First-principles data

GGA-PBEsol run on MoAl12 in Im-3, V substituting for Mo, 1 in 4 (remark: doubtful) finished: electronic density of states near the Fermi level (within about 0.4 eV) = 0.377 states/eV per atom
HSE06 run on monoclinic CN₅H₄Cl in Cc, no. 9 finished: calculated widest gap in the density of states around EF = 5.216 eV, calculated HOMO-LUMO gap = 5.216 eV
SevenNet-0 (machine-learned potential) run on tetragonal Co₅V₄ in I4/mmm, no. 139 finished: K0 = 196 GPa
EAM (force field) run on tetragonal Cu₈Co in I4/mmm, no. 139, (100)-oriented surface, film 11.3 angstroms in thickness finished: surface energy γ = 1.7 J m⁻²
r²SCAN+D3(BJ) run on orthorhombic HfS₂ in Cmc2₁, no. 36 finished: length of lattice vector a = 3.623 Å, b = 6.272 Å, unit-cell edge length c = 11.85 Å, ρ_calc = 5.984 g cm⁻³, mean distance to the closest neighbouring atom = 2.534 Å, mean nearest-neighbour (NN) distance of hafnium for a coordination number of 6 = 2.534 Å [measured: HfS2 (P-3m1): density 6.03 g/cm³]
LDA run on tetragonal Al₅Ni₂CoRu₂ in P4mm, no. 99 (remark: doubtful: it includes the strain energy of another functional's geometry) finished: formation enthalpy = -0.7 eV per atom
r²SCAN+rVV10 run on orthorhombic Rh₅Cr in Cmmm, no. 65 finished: electronic density of states near the Fermi level (within about 0.2 eV) = 0.973 states/eV per atom, spin polarisation of the electronic states near the Fermi level = 21.56 %, largest local magnetic moment (spin contribution) = 2.679 μ_B
MS-PBEl run on W4Te3S5 in Pm finished: calculated band gap Eg = 0.0 eV
HSE06 run on β-Hg, neutral mercury self-interstitial (Hgᵢ), supercell of 32 atoms (remark: doubtful) finished: electronic density of states near the Fermi level (within about 0.4 eV) = 0.228 states/eV per atom
r²SCAN+rVV10 run on triclinic Ge₂ZrSnS₂Se₆ in P1, no. 1 finished: ρ_calc = 5.037 g cm⁻³, mean distance to the closest neighbouring atom = 2.469 Å, length of lattice vector a = 7.117 Å, b = 7.279 Å, unit-cell edge length c = 7.388 Å, mean nearest-neighbour (NN) distance of tin for a coordination number of 6 = 2.681 Å
r²SCAN+rVV10 run on SrIn5 in F-43m finished: electronic density of states near the Fermi level (within about 0.4 eV) = 0.517 states/eV per atom
r²SCAN run on Pd5ZnP in P4/mmm, neutral Pd interstitial, 28-atom cell, from the pure elements finished: defect formation energy = 2.2 eV
r²SCAN run on monoclinic Al₂GaIn₃N₆ in C2, no. 5, (100)-oriented surface, film 14.9 angstroms in thickness finished: E_vac − E_VBM = 5.4 eV
LDA run on Mg3ZrPd4 in P4/mmm, neutral Pd-on-Mg antisite (8-fold site), 32-atom cell finished: electronic density of states near the Fermi level (within about 0.4 eV) = 0.522 states/eV per atom
r²SCAN run on rhombohedral WNb₃ in R3̄m, no. 166, (0001)-oriented surface, film 4.6 angstroms in thickness finished: electronic density of states near the Fermi level (within about 0.2 eV) = 1.052 states/eV per atom
rev-vdW-DF2 run on monoclinic RhRb₃ClF₅ in Cm, no. 8 (remark: doubtful: it includes the strain energy of another functional's geometry) finished: formation enthalpy = -2.2 eV per atom
r²SCAN run on rhombohedral Al₆NiCo in R3m, no. 160, (112̄0)-oriented surface, film 6.9 angstroms in thickness finished: mean distance to the closest neighbouring atom = 2.567 Å, film thickness t from the outermost nuclear positions = 5.554 Å, smallest interatomic separation = 2.301 Å
HSE06 run on monoclinic Al₅AsP₃Sb in Cm, no. 8 (remark: doubtful: it includes the strain energy of another functional's geometry) finished: mixing energy relative to Al₅As₄Sb and Al₅P₄Sb in the Imm2 structure = 2.468 meV per atom
r²SCAN run on Ba3Zn4Ga2 in C2/m finished: electronic density of states near the Fermi level (within about 0.4 eV) = 0.804 states/eV per atom
BEEF-vdW run on Pt5Cu6 in P1 finished: electronic density of states near the Fermi level (within about 0.4 eV) = 0.698 states/eV per atom
GGA-PBEsol run on Co2B in I4/mcm finished: magnetic moment = 0.6 μ_B/atom [measured: saturation moment per atom 0.5222 μB (single crystal, easy-axis spontaneous magnetization from Arrott-Belov plots)]
GGA-PBEsol run on triclinic Bi₃Rh₆Te₈Se in P1, no. 1, distant pair finished: pair binding energy (negative = bound) = -0.018 eV
HSE06 run on orthorhombic In₂RhMg in Cmcm, no. 63, neutral indium-site vacancy (V_In), 24-atom supercell, elemental reference states (remark: doubtful: it includes the strain energy of another functional's geometry) finished: defect formation energy = 1.3 eV
HISS run on TiS in P63/mmc, Ag substituting for Ti, 1 in 18 finished: electronic density of states near the Fermi level (within about 0.4 eV) = 0.408 states/eV per atom